formula  space group  system  method  remark  result  observed
InSe$_{3}$  P2/c  -  DFT-HSE06  -  calculated E$_{gap}$ 2.02 eV  -
AlRu$_{2}$Sc  P4/mmm  (111) slab  DFT-r2SCAN  -  work function 4.34 eV  -
Sr3Pd2  R-3  (10-11) surface  r²SCAN+rVV10  -  work function 2.79 eV  -
Ti$_{4}$Ni$_{15}$O$_{24}$  P$\bar{3}$m1  temperature: 300, grain: 1  r²SCAN+U  without scattering by spins  r2SCAN+U Boltzmann-transport lattice thermal conductivity κ$_{l}$ along the highest-κ direction at 300 K 15.80 W/m·K; average κ$_{L}$ at 300 K without isotope scattering (r2SCAN+U, phonon BTE) 15.82 W/m·K; r2SCAN+U phonon thermal conductivity in the a direction at 300 K from Boltzmann transport theory 15.80 W/m·K; b-axis lattice thermal conductivity κ$_{l}$ at T = 300 K from Boltzmann transport theory at the r²SCAN+U level 15.80 W/m·K; c-axis lattice thermal conductivity at 300 K from the Boltzmann transport equation with r2SCAN+U 14.74 W/m·K  -
V$_{2}$Ca$_{2}$O$_{7}$  P$\bar{1}$  (102) slab  r²SCAN+rVV10  -  γ$_{surf}$ 0.75 J/m^2  -
kyawthuite (BiSbO4)  C2/c  -  r²SCANh  -  static dielectric constant κ 19.0  static permittivity = 19.3 (powder, microwave dielectric measurement)
Lu$_{2}$BaO$_{4}$  Pnma  -  r²SCAN0  -  static dielectric constant κ 15.8  -
ZnAlSbTe  R3m  -  r²SCAN+rVV10  -  highest principal lattice thermal conductivity (LTC) at 300 K from an r2SCAN phonon BTE calculation 16.90 W/m·K; relative increase in κ$_{ph}$ at T = 300 K with all elements monoisotopic (r²SCAN including dispersion forces) 3.5 %  -
melilite CoSr$_{2}$Ge$_{2}$O$_{7}$  -  -  r²SCAN+U  -  cell volume per atom 14.9 A^3/atom  volume = 14.81 Å³/atom (diffraction)
OsTbB$_{2}$  Pnma  (011) slab  DFT-r2SCAN  -  work function 2.37 eV  -
AlCd$_{2}$AgSe$_{4}$  I$\bar{4}$2m  -  a thermal average over PBEsol's bands (fitted to HSE06's, with spin-orbit coupling)  -  valence-band conductivity effective mass based on HSE06 bands 0.914 m_e  -
Be$_{4}$Te$_{3}$Se  P$\bar{4}$3m  temperature: 300, bands: hse06, carriers: electrons, doping: 19  strained cells' levels (r²SCAN, without spin-orbit coupling)  -  electron deformation potential 1.9 eV  -
Hg$_{4}$Se$_{3}$S  P$\bar{4}$m2  (110) slab  r²SCAN+rVV10  perhaps lowered by a distortion  γ$_{surf}$ 0.25 J/m^2  -
CdBeSi$_{2}$P$_{4}$  I$\bar{4}$  -  DFT-r2SCAN  -  incompressibility 90 GPa  -
SrGe$_{2}$  P$\bar{3}$m1  -  r²SCAN with the coupling to phonons  -  electronic heat capacity coefficient calculated with r2SCAN, after any correction for spin-orbit interaction 0.77 mJ/(mol K²)  -
Ag$_{3}$LiO$_{4}$  P2/m  -  DFT-r2SCAN  -  cell volume per atom 12.2 A^3/atom  -
MoTlCs$_{2}$F$_{6}$  Fm$\bar{3}$m  -  r²SCAN+U  the magnetic order is undecided  net magnetic moment μ 0.30 Bohr magnetons per atom  -
Na2SO3  P-3  -  DFT-r2SCAN  -  lattice thermal conductivity along the c axis at 300 K (BTE, r2SCAN) 0.92 W/m·K  -
chalcopyrite-type BeSiP$_{2}$  -  -  DFT-HSE06  -  calculated E$_{g}$^dir 1.87 eV  -
Ni2GaO4  Fd-3m  -  r²SCAN, quasi-harmonic to first order  -  r²SCAN orientation-averaged coefficient of linear thermal expansion at 300 K 5.4 ×10⁻⁶ K⁻¹; r²SCAN mean coefficient of linear thermal expansion (CLTE) between 300 and 1000 K 6.8 ×10⁻⁶ K⁻¹; average Grüneisen parameter at 300 K (r2SCAN) 1.01; (∂P/∂T)_V at 300 K (r2SCAN) 3.40 MPa/K  -
SnSiO3  P2/c  -  r²SCAN+rVV10  -  modulus of rigidity 36 GPa; E-modulus 87 GPa  -
AgSmSe$_{2}$  P$\bar{4}$2$_{1}$m  -  DFT-r2SCAN  -  lattice thermal conductivity κ$_{a}$ at 300 K from r2SCAN BTE calculations 1.17 W/m·K; lattice thermal conductivity along the b axis at 300 K (BTE, r2SCAN) 1.17 W/m·K; lattice thermal conductivity along the c axis at 300 K (BTE, r2SCAN) 1.24 W/m·K; phonon mean-free-path at a normalised accumulated thermal conductivity of 0.5 at 300 K (Peierls–Boltzmann equation, r²SCAN) 27.4 nm; direction-averaged phonon thermal conductivity of the isotopically pure crystal at 300 K from the Boltzmann transport equation with r2SCAN 1.20 W/m·K; proportion of the scattering of heat-conducting phonons due to four-phonon processes at 300 K with the r²SCAN meta-GGA 15.8 %  -
Mo$_{2}$BC  Cmcm  -  DFT-r2SCAN  -  modulus of rigidity 196 GPa; E-modulus 493 GPa  Young's modulus = 460 GPa (orthorhombic)
PbCl2-type ThS$_{2}$  Pnma  -  optB86b-vdW  -  ΔE$_{f}$ -2.13 eV atom⁻¹  formation enthalpy = -626.3 kJ/mol (298 K)
ZrLu$_{2}$O$_{5}$  P$\bar{1}$  window: 120 400  DFT-r2SCAN  with a line 73% as strong at 369 cm⁻¹  wavenumber of the most intense Raman band in the 120–400 cm⁻¹ region 351 1/cm  -
Zr$_{2}$Ge  I4/mcm  -  DFT-r2SCAN  -  ω$_{p}$,min over all directions 2.82 eV; largest principal plasma frequency 4.94 eV; plasma energy along the a direction 2.82 eV; unscreened plasma frequency along b 2.82 eV; plasma energy along the c direction 4.94 eV; root-mean-square Fermi speed ⟨v_F²⟩^(1/2) 4.73 10⁵ m/s  -
B11 CuTi  -  -  DFT-r2SCAN  -  cell volume per atom 14.2 A^3/atom  volume = 14.22 Å³/atom (diffraction)
Ni$_{6}$Si$_{2}$B  P$\bar{6}$2m  -  DFT-r2SCAN  -  net magnetic moment μ 0.00 Bohr magnetons per atom  -
Cd$_{2}$Na$_{13}$  P$\bar{1}$  (1$\bar{2}$1) slab  r²SCAN+rVV10  -  γ$_{surf}$ 0.29 J/m^2  -
La5SbTe4  I4/mmm  (110) surface  r²SCAN+rVV10  -  γ$_{surf}$ 0.61 J/m^2  -
SrSb$_{3}$O$_{6}$  R$\bar{3}$  -  DFT-r2SCAN  -  theoretical density 6.03 g/cc; E$_{hull}$ (compound itself excluded from the hull) 265 meV atom⁻¹; cohesive energy 4.26 eV atom⁻¹; D(E$_{F}$) 0.22 per eV per atom  -
Ni$_{2}$Pr$_{3}$BaO$_{8}$  Amm2  -  r²SCAN+U  4f moments left out; the magnetic order is undecided  maximum local magnetic moment 1.53 Bohr magnetons; saturation magnetization 0.19 T; FM stabilisation energy against the most favourable competing order 0.0 meV per magnetic atom  -